DFT results

Crystal & Space group & Case & Method & Volume [Å³ per atom] & measured \\
\hline
Heusler CeAu₂In & - & - & AM05 & 21 & volume 22.28 Å³/atom (diffraction) \\
Pb₂Zn₂STe₃ & R3m & - & DFT (LDA) & 31 & - \\
Zn₂AuGaSe₄ & I4̄2m & - & DFT-r2SCAN & 24 & - \\
rutile-type palladium(II) fluoride & P4₂/mnm & - & SevenNet-0 (machine-learned potential) & 14 & volume 13.87 Å³/atom (diffraction) \\
boron monosulfide & Fmm2 & - & rev-vdW-DF2 & 14 & - \\
TiNbPd4 & C2/m & - & DFT-PBEsol & 15 & - \\
Ag₂GeS₃ & Cmc2₁ & - & DFT-r2SCAN & 22 & volume 22.06 Å³/atom (diffraction) \\
aluminum antimonide & Cmcm & - & DFT-PBEsol & 23 & AlSb (F-43m): volume 28.86 Å³/atom (diffraction) \\
FeCo₂Ni & I4̄m2 & biaxially strained by -1.6% in the (001) plane & DFT-PBEsol & 10 & - \\
Co₂Ga₂Ge & P3̄m1 & - & SG4 & 13 & - \\
CoGaGe & P4/nmm & biaxially strained by -2.4% in the (001) plane & MACE-MPA-0 (machine-learned potential) & 14 & - \\
MnNi₅Fe₂ & I4/mmm & biaxially strained by -3% in the (001) plane & MACE-MPA-0 (machine-learned potential) & 11 & - \\